Simulation summary

crystal	symmetry	functional	result	experiment
chromium trifluoride	Imma	r2SCAN+U	calculated E_g (direct) 3.38 eV	-
Na2BeSiO4	I-4	HSE06	calculated E_g (direct) 6.92 eV	-
pyrochlore cadmium pyroniobate	-	HSE06	calculated E_g (direct) 4.01 eV; calculated energy gap including spin-orbit interaction 3.54 eV	-
AIS	R-3m	HSE06	calculated E_g (direct) 0.90 eV	AgInS2 (chalcopyrite, I-42d): band gap 1.87 eV (direct)
BiNi2TiO6	Pnma	r2SCAN+U+rVV10	calculated E_g (direct) 0.69 eV	-
Bi2Cu2O5	Pbcn	r2SCAN+rVV10	calculated E_g (direct) 1.24 eV	-
Cs2Mn3S4	Ibam	HSE06	calculated E_g (direct) 3.69 eV; density ρ 3.75 g cm⁻³; decomposition energy ΔE_d (compound minus competing phases) -68 meV per atom	density 3.86 g/cm³ (orthorhombic, single crystal, X-ray)
CuAl3As2Se2	P-4m2	HSE06	calculated E_g (direct) 2.03 eV	-
KAg3Se2	C2/m	HSE06	calculated E_g (direct) 0.85 eV; calculated energy gap including spin-orbit interaction 0.73 eV	band gap 1.0 eV (powder, UV-vis spectroscopy)
YIrO4	P21/c	HSE06	calculated E_g (direct) 1.30 eV	-
MnCrVO6	Pc	r2SCAN+U	calculated E_g (direct) 1.16 eV	-
MgMoN2	P63/mmc	HSE06	calculated E_g (direct) 2.38 eV	-
RhTaMoO7	P21/c	r2SCAN+rVV10	calculated E_g (direct) 0.77 eV	-
LiMgAs	F-43m	HSE06	calculated E_g (direct) 2.50 eV; calculated energy gap including spin-orbit interaction 1.84 eV; density ρ 3.01 g cm⁻³; decomposition energy ΔE_d (compound minus competing phases) -85 meV per atom	-
SrCuZnF7	P21/c	r2SCAN	calculated E_g (direct) 1.63 eV	-
PtBe2B2	Aea2	HSE06	calculated E_g (direct) 1.92 eV; calculated energy gap including spin-orbit interaction 1.64 eV	-
Ag2MnSnTe4	I-42m	HSE06	calculated E_g (direct) 0.77 eV	-
GaRuO3	P21/c	r2SCAN	calculated E_g (direct) 0.15 eV	-
AgCuAl2Se4	I-42m	HSE06	calculated E_g (direct) 1.76 eV; density ρ 4.83 g cm⁻³; decomposition energy ΔE_d (compound minus competing phases) 34 meV per atom	-
MgInAlSiS6	P31	HSE06	calculated E_g (direct) 3.52 eV	-
CoPd3Se4	P42/m	r2SCAN	calculated E_g (direct) 0.31 eV; calculated energy gap including spin-orbit interaction 0.09 eV	-
NaGaS2	I-42d	r2SCANh	calculated E_g (direct) 3.92 eV; calculated energy gap including spin-orbit interaction 3.92 eV; density ρ 2.86 g cm⁻³; decomposition energy ΔE_d (compound minus competing phases) -34 meV per atom	-
Li4IrO4	I4/m	r2SCANh	calculated E_g (direct) 2.31 eV; density ρ 5.06 g cm⁻³; decomposition energy ΔE_d (compound minus competing phases) 16 meV per atom	-
Be4As2S	P42/nmc	HSE06	calculated E_g (direct) 1.23 eV	-
beryllium molybdate	I-4	HSE06	calculated E_g (direct) 5.70 eV	-
Cr2RuS5	Cm	r2SCAN+rVV10	calculated E_g (direct) 0.23 eV	-
Na2CdSiO4	I-42m	HSE06	calculated E_g (direct) 4.50 eV	-
ordered CrSeI0.5Br0.5	P3m1	HSE06	calculated E_g (direct) 1.93 eV	-
beryllium aluminum oxide	Fd-3m	HSE06	calculated E_g (direct) 8.64 eV	BeAl2O4 (Pnma): band gap 9.0 eV (single crystal, 300 K, estimate from VUV reflection and luminescence excitation spectra)
AcTlPo2	R-3m	HSE06	calculated E_g (direct) 1.60 eV; calculated energy gap including spin-orbit interaction 0.95 eV	-
BaSrZrO4	C2/m	r2SCAN	calculated E_g (direct) 3.95 eV	-
Ag2RuF6	P42/mnm	HSE06	calculated E_g (direct) 2.29 eV	-